Pt3NiSi4 [Pm, monoclinic], point defect Ge_Si (next to 2 Ni and 4 Pt), 1-in-16 replacement by r2SCAN meta-GGA → density of states within about 0.4 eV of the Fermi level 0.265 states/eV per atom
EuSnN2 [P3m1, trigonal] by DFT (PBE) → mean Fermi velocity 0.867 10⁵ m/s, largest spin moment on one atom 6.336 μB
NaCdP [P63mc], neutral Na vacancy, 24-atom cell by r2SCAN meta-GGA → mean outward shift of the defect site's first shell of neighbours -0.041 Å, largest shift of a host atom 0.149 Å
TaWTe4, ultrathin sheet by DFT (PBEsol) → work function 4.96 eV
Sr2HfZrO6(001) surface [P21/c, monoclinic], d_slab = 11.7 Å by DFT (PBE) → surface energy 1.16 J/m2
bcc K(111) surface, d_slab = 12.1 Å by DFT (PBEsol) → work function 2.25 eV [observed: K (bcc, Im-3m): work function 2.24 eV]
CdSb [Pbca], (001) surface, 8.5 Å film by DFT (PBEsol) → electron affinity 3.85 eV
ordered Hf0.75Zr0.25S2 [C2/m, monoclinic], neutral point defect V_Hf (site 2 of 2), 24-atom simulation cell, with respect to the elemental phases by DFT-LDA (remark: doubtful: it includes the strain energy of another functional's geometry) → formation energy 9.26 eV
TaW3 [Cmmm], (010) surface, 4.5 Å film by vdW-DF-C09 → density of states within about 0.2 eV of the Fermi level 1.107 states/eV per atom
α-SnO [P4/nmm, tetragonal], point defect Sb_Sn, 1-in-16 replacement by MACE-MPA-0 (machine-learned potential) (remark: doubtful: it includes the strain energy of another functional's geometry) → substitution energy 1.00 eV
SiSSe [P3m1], Ga substituting for Si, 1 in 9 by PBE+D3 (remark: doubtful: the moment doesn't fit the electron count, so bands are partly filled on this k-mesh) → calculated widest gap near the Fermi level 0.414 eV, calculated gap between filled and empty levels 0.000 eV
Si6Ge5C [P1, triclinic] by GFN1-xTB (tight binding) → calculated band gap 0.18 eV
ordered Mg0.5Zn0.5S [Cm, monoclinic] by HSE06@PBE → calculated band gap 3.98 eV
B2 AlIr [Pm-3m, cubic] by r2SCAN meta-GGA → lattice constant a 2.994 Å [observed: a = 2.988 Å (polycrystal, X-ray diffraction)]
ordered Si1.5Ge0.5C [I-4m2, tetragonal] by PBEsol+D3(BJ) (remark: doubtful: it includes the strain energy of another functional's geometry) → formation energy 0.13 eV/atom
BaCd2CTe [P3m1], (11-20) surface, 8.8 Å film by DFT (PBE) → surface energy 0.25 J/m2
Sn2SiGeO8 [Immm, orthorhombic] by DFT (PBEsol) → volume 10.7 Å³/atom
In2GaP3 [P3m1, trigonal], point defect Si_P (next to 3 Ga and 1 In), Si doping level: 16.7% by DFT (PBEsol) → lattice constant a 4.053 Å, lattice constant c 10.09 Å, mean distance from the doped site to its 4 nearest neighbours 2.509 Å, change in volume per atom 1.303 %
CuAlAsI [R3m, rhombohedral] by PBE+D3(BJ) → density of states within about 0.2 eV of the Fermi level 0.356 states/eV per atom, mean Fermi velocity 7.191 10⁵ m/s
monoclinic AlGaO3 by PET-MAD-S 1.6 (machine-learned potential) → volume 10.0 Å³/atom
ordered AlAs0.5P0.5(11-20) surface [P3m1, trigonal], d_slab = 9.8 Å by SevenNet-0+D3(BJ) (machine-learned potential) → surface energy 0.90 J/m2
TiN(001) surface, d_slab = 12.7 Å by RPBE → density of states within about 0.2 eV of the Fermi level 0.372 states/eV per atom
ordered Hf0.5Zr0.5O2 [P21/m, monoclinic] by HSE06@PBE → calculated smallest direct gap 6.360 eV
CuTe2Br(010) surface [P21/c, monoclinic], d_slab = 4.8 Å by DFT (PBE) → mean distance to the nearest neighbour 2.478 Å, distance between the film's outermost nuclei 4.422 Å, shortest distance between two atoms 2.346 Å
MoGe2(100) surface [Pnma, orthorhombic], d_slab = 9.5 Å by DFT (PBEsol) → mean distance to the nearest neighbour 2.571 Å, distance between the film's outermost nuclei 8.451 Å, shortest distance between two atoms 2.537 Å
Mo4S4SeTe3 [Cm, monoclinic], substitutional vanadium impurity at the Mo site (next to 4 S and 2 Se), 1-in-8 replacement by PBE+D3(BJ) → substitution energy -0.25 eV
InGaO3 [R3c, rhombohedral] by BLYP (remark: doubtful: it includes the strain energy of another functional's geometry) → formation energy -1.59 eV/atom
FeCoNi(001) surface [P2/m, monoclinic], d_slab = 6.1 Å by vdW-DF → density of states within about 0.2 eV of the Fermi level 1.111 states/eV per atom, spin polarisation near the Fermi level -72.78 %, largest spin moment on one atom 2.821 μB
Ta3B2, (100) film, about 9 Å thick, with Mo for the outermost Ta by DFT (PBEsol) → work function 4.47 eV
MgHgZnTe3 [P3m1, trigonal] by DFT (PBE) → bulk modulus 37 GPa
WMo3N4 [Cm] by DFT (PBEsol) → density of states within about 0.4 eV of the Fermi level 0.394 states/eV per atom
HfCoNiSi2 [I-4m2, tetragonal] by DFT (PBE) → lattice constant a 3.735 Å, lattice constant c 9.695 Å, density 8.649 g/cm³, mean distance to the nearest neighbour 2.382 Å, shortest distance between two atoms 2.257 Å